Computed values

Formula  Space group  Case  Method  Remark  V/N [Å³/atom]  experimental value
cubic CaB6  Pm-3m  -  r2SCAN+D3(BJ)  -  10.0  volume 10.21 Å³/atom (diffraction)
cubic antiperovskite Ca3PbO  -  -  revPBE+D3(BJ)  -  22.1  volume 22.77 Å³/atom (diffraction)
tetragonal ZrO2  I4/m  -  rev-vdW-DF2  -  14.5  ZrO2 (P21/c): volume 11.72 Å³/atom (diffraction)
rhombohedral Sc2FeBiO6  R3  -  SevenNet-0 (machine-learned potential)  -  12.7  -
orthorhombic InBr  Cmcm  -  DFT-r2SCAN  -  32.5  volume 32.67 Å³/atom (diffraction)
hexagonal Y5Si3Ge  P63/mcm  -  PET-MAD-S 1.6 (machine-learned potential)  -  23.7  -
B2 IrAl  Pm-3m  -  revTPSS  -  13.4  -
ZrTaC2  R-3m  -1.2% uniaxial strain along [0001]  rev-vdW-DF2  -  11.8  -
Ag4Cl3Br  P4/mmm  -  GFN1-xTB (tight binding)  -  19.9  -
orthorhombic NbW2MoSe8  Pmm2  -1.5% biaxial strain in the (010) plane  GFN1-xTB (tight binding)  -  18.2  -
2H-CuAlO2  P63/mmc  +2.4% biaxial strain in the (0001) plane  PET-MAD-S 1.6 (machine-learned potential)  -  10.3  unstrained CuAlO2 (P63/mmc): volume 9.99 Å³/atom (diffraction)
NbC  P3m1  -  PET-OMat-S (machine-learned potential)  -  14.4  NbC (Fm-3m): volume 11.16 Å³/atom (diffraction)
cubic NiO  Fm-3m  -  PET-OMat-S (machine-learned potential)  not the ground state  9.4  volume 9.12 Å³/atom (diffraction)
cubic NbW  Pm-3m  -  DFT-PBE  -  16.9  -
Sr2HfTiO6  C2/m  -  MACE-MPA-0 (machine-learned potential)  -  13.1  -
tetragonal CsGeI3  P4/mbm  -  PET-OMat-S+D3(BJ) (machine-learned potential)  -  41.2  CsGeI3 (R3m): volume 42.79 Å³/atom (293 K, diffraction)
La4MnFe3Si4  P-4m2  +1.5% biaxial strain in the (110) plane  DFT-PBEsol  -  19.7  -
zinc-blende ZnS  F-43m  -  MS2  -  19.6  volume 19.09 Å³/atom (diffraction)
monoclinic TiSiO4  C2  -  SevenNet-0 (machine-learned potential)  -  20.9  -
monoclinic Ge8SSe7  Pm  -  rev-vdW-DF2  -  23.1  -
trigonal MgZn2O3  P3m1  +2.25% biaxial strain in the (0001) plane  SevenNet-l3i5 (machine-learned potential)  -  12.6  -
tetragonal Sm2CoGa8  P4/mmm  -  DFT-PBE  -  18.8  -
tetragonal SiSe2  P42/mnm  -  PBE+D3(BJ)  -  20.9  SiSe2 (Ibam): volume 28.25 Å³/atom (diffraction)
rhombohedral PbZnTe2  R-3m  -  DFT (LDA)  -  26.8  -